Within MS2, Al₃RhRu₂ (P3̄m1, #164) is found to have a calculated energy gap of 0.00 eV.
Within DFT-PBE, ordered Mg₀.₅Zn₀.₅Te (P3m1, #156) is found to have a calculated Eg^dir of 1.356 eV.
GeSi3 (R3m) (-3% biaxial strain in the (0001) plane) was studied in GFN1-xTB (tight binding) (remark: without LO-TO splitting), where its maximum zone-center phonon frequency (no LO-TO splitting) equals 484 cm^-1. Experiment gives Si0.75Ge0.25 (diamond-type random alloy, Fd-3m) a highest zone-centre phonon of 502 cm⁻¹ (film, 300 K, Raman scattering).
Within HSE06@PBE, beta-gallium nitride is found to have a calculated energy gap of 2.74 eV. As measured, GaN (F-43m) has a band gap of 3.3 eV (zincblende, low temperature).
CoCu5Sn6 (R-3) (-3% biaxial strain in the (0001) plane) was studied in SevenNet-l3i5 (machine-learned potential), where its strain energy Es equals 11.93 meV atom⁻¹ and its mean in-plane normal stress in the tension-positive convention equals -3.332 GPa.
GaPt₆Ni (P4/mmm, #123) was studied in DFT-PBE, where its calculated energy gap equals 0.00 eV.
Within DFT-PBEsol, ordered Sn₀.₄₃₇₅Si₀.₅₆₂₅ (P3m1, #156) (remark: doubtful: it includes the strain energy of another functional's geometry) is found to have a formation energy from the elements of 0.19 eV per atom.
Within DFT-PBEsol, YNbO₄ (yttrium niobate) (P2₁, #4) (+1.5% uniaxial strain along [001]) is found to have a calculated energy gap of 2.70 eV. In experiments on unstrained YNbO4 (C2/c), the band gap is 4.1 eV.
Within PET-OMat-S (machine-learned potential), CaMgRb2F6 (Fm-3m) (+1% uniaxial strain along [001], other dimensions held) is found to have a strain energy Es of 0.487 meV atom⁻¹ and a σ (uniaxial, tension positive) of 0.977 GPa.
Within r²SCAN+D4, Mg₂CaAs₂ (P3̄m1, #164) is found to have a Debye temperature derived from elastic moduli of 402.0 K.
AgK₅Se₃ (P6̄2m, #189) (+1.5% biaxial strain in the (0001) plane) was studied in PBE+D3(BJ), where its calculated Eg^dir equals 1.094 eV.
ordered Si₀.₅Sn₀.₅ (Pmma, #51) (-3.6% biaxial strain in the (100) plane) was studied in DFT-PBEsol, where its strain energy Es equals 29.49 meV atom⁻¹ and its mean in-plane normal stress in the tension-positive convention equals -4.762 GPa.
NbNaS₃ (R3c, #161) was studied in DFT-PBEsol (remark: doubtful: the cell is unstable against strain in DFT), where its elastic stiffness c11 equals 44.19 GPa, its elastic stiffness c12 equals 102.4 GPa, its elastic stiffness c13 equals 41.08 GPa, its elastic stiffness c33 equals 62.59 GPa and its elastic stiffness c44 equals -318.2 GPa.
Within DFT-r2SCAN, VLi₂P₂O₈ (Cc, #9) is found to have a magnetic moment of 0.08 μB/atom.
Within DFT-PBEsol, Lu₂La₂N₃F₃ (Pm, #6) (+1% biaxial strain in the (001) plane) is found to have an atomic volume of 15.6 A^3/atom.
Within SevenNet-0 (machine-learned potential), Ti₃TaC₄ (Pm3̄m, #221) is found to have a VRH shear modulus G of 142.5 GPa, a polycrystalline Young's modulus (Hill) of 363.8 GPa, an elastic stiffness c11 of 542.5 GPa, an elastic stiffness c12 of 135.6 GPa, an elastic stiffness c44 of 111.9 GPa and a Poisson's ratio (Voigt–Reuss–Hill average) of 0.276.
Within MACE-MPA-0 (machine-learned potential), ZrSi₇C₈ (P3m1, #156) (remark: without LO-TO splitting) is found to have a maximum zone-center phonon frequency (no LO-TO splitting) of 857 cm^-1.
Within DFT-PBE, GeSn₂O₃ (P2₁/m, #11) is found to have a calculated Eg^dir of 1.829 eV.
WTiBa₂O₆ (P4/mmm, #123) was studied in DFT-PBE, where its mass density equals 7.540 g cm⁻³, its average nearest-neighbor distance equals 2.177 Å, its a equals 4.040 Å, its cell length c equals 8.129 Å and its mean W-site bond distance (CN = 6) equals 2.019 Å.
Within DFT-PBEsol, marcasite-type iron diselenide is found to have a directionally averaged hole effective mass (harmonic mean) of 0.645 mₑ.
Within DFT-PBE, Al₂TiLa₃O₉ (P4/mmm, #123) is found to have a DOS within ~0.4 eV of EF of 0.202 states/eV per atom, a spin polarization around the Fermi energy of 29.17 % and a maximum atom-resolved spin moment of 0.512 μ_B.
Sn₈HgAu (C222, #21) was studied in DFT-PBE (remark: doubtful), where its DOS within ~0.2 eV of EF equals 0.363 states/eV per atom.
Within DFT-PBEsol, ordered Sn₀.₂₅Ge₀.₇₅Te (Cmmm, #65) is found to have a formation energy from the elements of -0.13 eV per atom.
In₈AuCuMn₂ (P422, #89) (+1% uniaxial strain along [110]) was studied in DFT-PBE, where its a equals 6.801 Å, its cell length c equals 5.570 Å, its mass density equals 8.308 g cm⁻³, its average nearest-neighbor distance equals 2.824 Å, its min. Mn–1NN distance equals 2.785 Å and its distance from manganese to the furthest atom in its first coordination sphere equals 2.941 Å.